Simulation summary

| formula | symmetry | system | measured | theory | mean atomic volume [Å³ per atom] |
|---|---|---|---|---|---|
| V3In | P6_3/mmc, hexagonal | - | - | HSE | 15 |
| orthorhombic BaTiO3 | - | - | volume = 12.87 Å³/atom (diffraction) | MACE-MPA-0 (machine-learned potential) | 13 |
| UCd | P4/mmm, tetragonal | - | - | PET-OMat-S (machine-learned potential) | 22 |
| SnTe | P63/mmc | - | SnTe (Fm-3m): volume = 31.45 Å³/atom (diffraction) | PET-MAD-S 1.6 (machine-learned potential) | 33 |
| Ti6IrBi | Pm-3 | at 6 GPa | - | HISS | 16 |
| Cs2H2Te | C2/c, monoclinic | - | - | LDA | 32 |
| orthorhombic Ti3Sn | - | under 12 GPa | - | OFR2 | 16 |
| NbVO5 | Cc | +3% uniaxial strain along [010] | - | PET-OMAD-S (machine-learned potential) | 11 |
| AuSbTe | C2/m, monoclinic | - | - | GGA-PBEsol | 28 |
| Pb2ZrO2Se2 | I4/mmm, tetragonal | under uniaxial strain of +1% in the [110] direction | - | HSE | 21 |
| ordered Mg0.25Cd0.25Hg0.5Se | P4mm, tetragonal | - | - | PET-MAD-S 1.6 (machine-learned potential) | 23 |
| Co2PdCu2 | C2/m | spins parallel | - | AM05 | 12 |
| CoRh2Al2 | I4/mmm, tetragonal | - | - | GGA-PBEsol | 13 |
| Hf3TaAl2C2 | P-6m2, hexagonal | - | - | PET-OMAD-S (machine-learned potential) | 16 |
| LiMgAsO4 | I-4, tetragonal | - | - | HSEsol | 13 |
| ordered AgIn0.5Ga0.5S2 | I-42m, tetragonal | - | - | GGA-PBEsol | 22 |
| IrSi | P21/c | -1.2% biaxial strain in the (001) plane | unstrained IrSi (Pnma): volume = 13.99 Å³/atom (diffraction) | r²SCAN | 14 |
| LiZn2ScO4 | Aem2, orthorhombic | - | - | r²SCAN | 12 |
| HfMnC | P-62m, hexagonal | -2.4% (0001) biaxial strain | - | GGA-PBEsol | 11 |
| In3GaNAs3 | R3m, rhombohedral | under 4 GPa | - | r²SCAN | 23 |
| TiV2W | Immm, orthorhombic | -1% (100) biaxial strain | - | HSE | 15 |
| LaZnGeI | R-3m, rhombohedral | +2.4% (0001) biaxial strain | - | HSE06+D3 | 30 |
| C2H8FN4O4P | Cc, monoclinic | under uniaxial strain of -1.5% in the [001] direction | unstrained C2H8FN4O4P (Cc): volume = 9.40 Å³/atom (120 K, diffraction) | r2SCAN+D3(BJ) | 9 |
| WV2S4Se2 | P-6m2, hexagonal | - | - | r2SCAN+D3(BJ) | 19 |